Calculated properties

NiCdO2 (space group R-3m, No. 166) by LDA -> magnetic moment 0.00 μB/atom
FeCd2PO6 (space group Cmc2_1, No. 36) by PBE+U -> magnetic moment 0.00 μB/atom
AlCo (space group R-3m, No. 166), R-3m ordering by LDA -> magnetic moment 0.40 μB/atom
Fe3RhN (space group Pm-3m), +1.6% biaxial strain in the (111) plane, other dimensions held by PBE -> magnetic moment 1.54 μB/atom; vs expt.: unstrained Fe3RhN (Pm-3m): saturation moment per atom 1.66 μB (powder, saturation magnetisation)
Fe2MnCu3O6 (space group P-1, No. 2) by PBE+U -> magnetic moment 0.00 μB/atom
MnAu3 (space group Cmmm) by PBEsol (remark: not the ground state) -> magnetic moment 1.07 μB/atom
TiZnSnTe4 (space group R3m, No. 160) by vdW-DF-C09 -> magnetic moment 0.03 μB/atom
Fe3Cr (space group R-3m, No. 166) by r2SCAN (remark: not the ground state; doubtful) -> magnetic moment 1.47 μB/atom
GaNi2Co6Lu3 (space group P6_3/mmc, No. 194) by PBE -> magnetic moment 0.57 μB/atom
NbRuSr2O6 (space group I4/m, No. 87) by r2SCAN -> magnetic moment 0.10 μB/atom
delafossite CrCuO2 by LDA (remark: not the ground state) -> magnetic moment 0.75 μB/atom
CoPd (space group R-3m) by PBE -> magnetic moment 1.11 μB/atom; vs expt.: CoPd (alloy, Fm-3m): saturation moment per atom 1.165 μB (magnetic induction)
Ni3Co4Cu (space group P-4m2, No. 115) by r2SCAN -> magnetic moment 1.14 μB/atom
CuCl2, nanosheet, -1.5% in-plane uniaxial strain perpendicular to the shortest lattice vector by PBE (remark: doubtful) -> magnetic moment 0.04 μB/atom
Sn4AuCo (space group C2/m, No. 12) by WC -> magnetic moment 0.10 μB/atom
MnNaAs (space group P4/nmm, No. 129), [110]–[001] shear strain: +6.75% by LDA+U -> magnetic moment 0.00 μB/atom
Cu3Pt2Co3 (space group P4mm, No. 99) by LDA -> magnetic moment 0.69 μB/atom
VZrO4 (space group P-3m1, No. 164) by PBE+D3(BJ) -> magnetic moment 0.17 μB/atom
C14 Fe2Nb, (0001) in-plane biaxial strain of +2% by RPBE -> magnetic moment 1.03 μB/atom
Pt6TiSi6 (space group P6/mmm, No. 191), at p = 10 GPa by PBE -> magnetic moment 0.04 μB/atom
Mn4CuO8 (space group R-3m, No. 166), lattice parameters set to LiMn4O8 values by PBEsol -> magnetic moment 0.85 μB/atom
FePtNi6 (space group P4/mmm) by PBE -> magnetic moment 0.89 μB/atom
MnNiAs2S6 (space group C2), on the lattice of MnNiP2S6 by rev-vdW-DF2 -> magnetic moment 0.10 μB/atom
Ruddlesden–Popper V2Sr3O7 by PBE -> magnetic moment 0.11 μB/atom
Co3Fe4 (space group R3, No. 146), at p = 10 GPa by PBE (remark: doubtful) -> magnetic moment 1.22 μB/atom
Co2PF (space group R3m, No. 160) by LDA -> magnetic moment 0.48 μB/atom
L21 GaCoFe2 (space group Fm-3m, No. 225) by PBE -> magnetic moment 1.52 μB/atom; vs expt.: saturation moment per atom 1.27 μB (L2_1)
TaTiO4 (space group P-42_1m, No. 113), (001) in-plane biaxial strain of -0.75% by AM05 -> magnetic moment 0.15 μB/atom
AlFe (space group Pm-3m, No. 221), (001) in-plane biaxial strain of +1.2% by PBEsol -> magnetic moment 0.36 μB/atom
SnIn2CuO6 (space group P-6m2, No. 187), at p = 5 GPa by PBEsol -> magnetic moment 0.10 μB/atom
AlCo4Ge (space group P-6m2, No. 187) by PW91 -> magnetic moment 0.50 μB/atom
VTi3S5Se3 (space group P3m1, No. 156), lattice parameters set to Mo3VS5Se3 values by PBE -> magnetic moment 0.07 μB/atom